Calculations on cubic aluminium nitride (F4̄3m, cubic) (-3% axial strain in the [110] direction) with DFT-LDA yield a calculated energy band gap of 2.99 eV. In experiments on unstrained AlN (zinc blende, F-43m), the band gap is 5.34 eV (indirect).

Calculations on cubic ordered HgTe₀.₇₅S₀.₂₅ (P4̄3m, cubic) with WC yield a calculated energy band gap of 0.00 eV.

With TASK, we obtain for Li6AsP (P-6m2) a calculated energy band gap of 1.73 eV.

With GW (G0W0@PBE), we obtain for trigonal CaSnF₆ (P312, trigonal) a calculated energy band gap of 9.77 eV.

With r²SCAN, we obtain for tetragonal Al₂BP₂As (I4̄m2, tetragonal) (biaxial ε_∥ = -1.6%, (001) plane) a calculated energy band gap of 1.00 eV.

Calculations on La2Pt4ZnAg3 (C222) (+2% biaxial strain in the (100) plane, other dimensions held) with HSE yield a calculated energy band gap of 0.00 eV.

Calculations on CaO (P63/mmc) with HSE yield a calculated energy band gap of 4.48 eV. As measured, CaO (NaCl type, Fm-3m) has a band gap of 7.0 eV (approximate value).

With DD-r2SCANH, we obtain for AgGa2S3I (Cm) a calculated energy band gap of 2.65 eV.

With revM06, we obtain for orthorhombic PbMg₄Se₅ (Imm2, orthorhombic) a calculated energy band gap of 3.47 eV.

Calculations on orthorhombic ordered AlP₀.₇₅Sb₀.₂₅ (Amm2, orthorhombic) with optPBE-vdW yield a calculated energy band gap of 0.59 eV.

Calculations on tetragonal LiZn₂InO₄ (I4̄2m, tetragonal) with HSE yield a calculated energy band gap of 2.72 eV.

With HSE, we obtain for tetragonal Ag₂CuGeTe₄ (I4̄2m, tetragonal) a calculated energy band gap of 0.00 eV.

Calculations on hexagonal BaAuSn (P6₃/mmc, hexagonal) with HSEsol yield a calculated energy band gap of 0.00 eV.

With HSE, we obtain for ilmenite-type lithium metaniobate (+1% (0001) biaxial strain, out-of-plane dimension fixed) a calculated energy band gap of 5.47 eV. Experimentally, unstrained LiNbO3 (R3c) has a band gap of 4.0 eV (approximate).

Calculations on tetragonal InGa₂P₃ (I4̄m2, tetragonal) (+3% (001) biaxial strain, out-of-plane dimension fixed) with HSE yield a calculated energy band gap of 1.64 eV.

Calculations on trigonal MgCd₂S₃ (P3̄m1, trigonal) (biaxial ε_∥ = -0.5%, (0001) plane) with r²SCAN yield a calculated energy band gap of 1.40 eV.

With HSE, we obtain for hexagonal SrPdIn (P6̄m2, hexagonal) a calculated energy band gap of 0.00 eV.

Calculations on tetragonal TiZn (P4/nmm, tetragonal) (with the lattice vectors of TiAg) with HSE yield a calculated energy band gap of 0.00 eV.

With DD-r2SCANH, we obtain for monoclinic Rb₂ZrCl₂I₄ (C2/m, monoclinic) a calculated energy band gap of 3.98 eV.

With GGA-PBEsol, we obtain for Ba2ZrTiO6 (Fm-3m) (-0.75% uniaxial strain along [111]) a calculated energy band gap of 2.36 eV. Experiment gives unstrained Ba2ZrTiO6 (alloy, Pm-3m) a band gap of 3.3 eV (diffuse reflectance).

Calculations on hexagonal Ti₂SiN (P6₃/mmc, hexagonal) with HSE yield a calculated energy band gap of 0.00 eV.

Calculations on monoclinic Sc₂Te₂Se (Cc, monoclinic) with HSE yield a calculated energy band gap of 1.20 eV.

Calculations on rutile germanium oxide (P4₂/mnm, tetragonal) (shear strain of +3% between the [001] and [100] directions) with WC yield a calculated energy band gap of 1.41 eV. In the lab, unstrained GeO2 (rutile, P42/mnm) shows a band gap of 4.68 eV (10 K, optical absorption).

Calculations on orthorhombic LaAg₃Si₂ (Cmmm, orthorhombic) with LAK yield a calculated energy band gap of 0.00 eV.

With WC, we obtain for tetragonal ordered Sn₀.₂₅Si₀.₇₅ (P4̄m2, tetragonal) (-3% axial strain in the [100] direction) a calculated energy band gap of 0.00 eV.

With optB86b-vdW, we obtain for monoclinic HfSnS₄ (P2/m, monoclinic) (remark: doubtful: the gap is so narrow that the bands may be crossed or inverted) a calculated energy band gap of 0.03 eV.

Calculations on V2MoIr (P4/mmm) with DFT-LDA yield a calculated energy band gap of 0.00 eV.

With evGW0@r2SCAN, we obtain for triclinic MgBi₄O₈ (P1̄, triclinic) (biaxial ε_∥ = +2%, (001) plane) a calculated energy band gap of 2.20 eV.

Calculations on NiAs-type titanium monoarsenide (P6₃/mmc, hexagonal) (external pressure of 4 GPa) with r²SCAN yield a calculated energy band gap of 0.00 eV.

With HSE, we obtain for Mg4ZnCd3Al4 (P-43m) a calculated energy band gap of 0.00 eV.

With r2SCAN+SOC, we obtain for Ta6CN2 (P-31m) a calculated energy band gap of 0.00 eV.

With GW (G0W0@r2SCAN), we obtain for orthorhombic CaMg₂S₃ (Immm, orthorhombic) a calculated energy band gap of 4.89 eV.